Computed values

## orthorhombic Bi2Se3 in Pnma
r²SCAN results
computed E$_{gap}$: 1.3 eV
observed: Bi2Se3 (R-3m): optical gap 0.29 eV (295 K, onset of interband absorption in infrared transmittance)

## Sr$_{4}$BaTe$_{5}$ in C2/m
HSE results
computed E$_{gap}$: 2.4 eV

## MoWO$_{6}$ in P2$_{1}$
HSE results
computed E$_{gap}$: 2.7 eV

## Th$_{7}$PbCs$_{16}$Se$_{24}$ in Cm
HSE results
computed E$_{gap}$: 1.3 eV

## Y$_{2}$Mo$_{3}$O$_{12}$ (yttrium molybdate) in C2/c
HSE results
computed E$_{gap}$: 4.7 eV
observed: Y2Mo3O12 (phase not stated): optical gap 4.1 eV (undoped, sol-gel sample, absorbs water, optical absorption)

## Cu2W2O7 in P21/c
r²SCAN results
computed E$_{gap}$: 0.7 eV

## Li4MgZr3N6 in P3m1
HSE results
computed E$_{gap}$: 0.3 eV

## In2Se5 in P21/m
HSE results
computed E$_{gap}$: 1.9 eV